Calculated properties

Compound & Space group & Case & experiment & Functional & Remark & Result \\
\hline
HfMoS$_4$ & - & sheet, in-plane ε$_{xx}$ = ε$_{yy}$ = +1.5% & - & rev-vdW-DF2 & - & theoretical E$_{gap}$ 0.0 eV \\
Br$_6$Cs$_5$Rb & P2/m, no. 10 & uniaxial strain ε = -1.6% along [100] & - & PW91 & - & average volume per atom 40 Å3/atom \\
Cd$_5$S$_2$Se$_2$Te & I$\bar{4}$m2, no. 119 & external pressure of 2 GPa & - & HSEsol & - & theoretical direct band gap 1.381 eV \\
CdSSeZn & P3m1, no. 156 & - & Cd0.5Zn0.5S0.5Se0.5 (wurtzite, P63mc): band gap = 2.43 eV (film, 300 K, optical transmission) & WC & - & theoretical E$_{gap}$ 1.1 eV \\
Ba$_2$O$_6$PbSn & P4/mmm, no. 123 & under biaxial strain of +0.5% in the (001) plane & - & PBEsol & doubtful & electronic DOS in a window of about ±0.2 eV centered on the Fermi energy 0.050 states/eV per atom \\
Ta & Im-3m & - & shear modulus = 69.2 GPa (bcc, polycrystal, 298 K), Young's modulus = 185.7 GPa (bcc), C11 = 260.9 GPa (single crystal, 300 K), C12 = 160 GPa (bcc, single crystal) & PBE & - & electronic DOS in a window of about ±0.2 eV centered on the Fermi energy 1.353 states/eV per atom; average band velocity magnitude at E$_F$ 5.865 10⁵ m/s; VRH shear modulus G 66.75 GPa; VRH-averaged elastic modulus E 179.8 GPa; C$_{11}$ 264.6 GPa; C$_{12}$ 161.0 GPa \\
InF3 & P-3m1 & - & InF3 (R-3c): volume = 15.19 Å³/atom (diffraction) & PBEsol & doubtful & average volume per atom 13 Å3/atom \\
CdZnSnO4 & Pmma & +3% uniaxial strain along [001], other dimensions held & - & PBEsol & - & theoretical direct band gap 0.365 eV \\
InGaSe2 & P4/mmm & - & - & SCAN & - & electronic DOS in a window of about ±0.2 eV centered on the Fermi energy 0.373 states/eV per atom \\
Au$_2$GaGd$_2$P & P$\bar{6}$m2, no. 187 & external pressure of 6 GPa & - & PBEsol & - & average volume per atom 19 Å3/atom \\
BiHfNaO$_6$Ti & F$\bar{4}$3m, no. 216 & - & - & r2SCAN & - & density ρ 7.375 g/cm^3; nearest-neighbor distance averaged over all atoms 2.118 Å; cell length a 7.933 Å; average Bi-site bond length (12 nearest neighbors) 2.805 Å \\
IrPtSi & F$\bar{4}$3m, no. 216 & - & - & MACE-MPA-0 (machine-learned potential) & - & average volume per atom 17 Å3/atom \\
Ag$_3$Mg & Cmmm, no. 65 & - & - & PBE & without LO-TO splitting & ω$_{max}$(Γ) 211 1/cm \\
BaNb$_3$O$_9$Sr$_2$ & P4/mmm, no. 123 & under biaxial strain of +0.8% in the (110) plane & - & r2SCAN & - & mean biaxial stress (tension positive) 2.490 GPa \\
C$_3$GeO$_8$ & C2, no. 5 & - & - & GLLB-SC & - & reciprocal of the direction-averaged inverse hole effective mass 2.300 m0 \\
AgAuCuSn & P3m1, no. 156 & under biaxial strain of -3% in the (0001) plane & - & r2SCAN & - & electronic DOS in a window of about ±0.2 eV centered on the Fermi energy 0.395 states/eV per atom; average band velocity magnitude at E$_F$ 9.412 10⁵ m/s; mean biaxial stress (tension positive) -2.618 GPa \\
Fe6PtNi & P4/mmm & +2% biaxial strain in the (001) plane, other dimensions held & - & EAM (force field) & doubtful: it relaxed to a cell whose proportions differ from the given one's by over 8% & elastic strain energy 11.59 meV/atom; mean biaxial stress (tension positive) 7.697 GPa \\
tellurium & C2/m, no. 12 & external pressure of 2 GPa & - & PBEsol & - & longest Te bond length in the first coordination shell 3.108 Å; volume change -7.713 % \\
Cd$_2$Mg$_3$O$_5$ & I$\bar{4}$m2, no. 119 & - & - & PBEsol & - & theoretical direct band gap 0.886 eV \\
Ga$_2$InLuO$_6$ & R3, no. 146 & - & - & PBEsol & - & cell length a 5.247 Å; unit-cell parameter c 14.21 Å; density ρ 7.724 g/cm^3; nearest-neighbor distance averaged over all atoms 1.991 Å; shortest Lu–X distance (X in the first shell) 2.131 Å; longest Lu bond length in the first coordination shell 2.269 Å \\
O$_8$Si$_2$SnTi & Pmmm, no. 47 & - & - & SevenNet-0 (machine-learned potential) & - & VRH shear modulus G 105.3 GPa; VRH-averaged elastic modulus E 273.3 GPa; largest normal-mode wavenumber at the simulation cell's Brillouin-zone center 852.4 1/cm; energy relative to the ordered Immm structure 21.59 meV/atom \\
Fe$_3$Mn & C2/m, no. 12 & uniaxial strain ε = +3% along [001] & - & PBE & - & net magnetic moment μ 0.0 μB per atom \\
GeSi3 & P-4m2 & +1.5% biaxial strain in the (100) plane & Si0.75Ge0.25 (diamond-type random alloy, Fd-3m): highest zone-centre phonon = 502 cm⁻¹ (film, 300 K, Raman scattering) & PBE & without LO-TO splitting & ω$_{max}$(Γ) 470 1/cm \\
NiPd$_2$Sn$_2$ & I4$_1$/amd, no. 141 & - & - & PBE & - & largest atomic spin magnetic moment 0.000 μ_B \\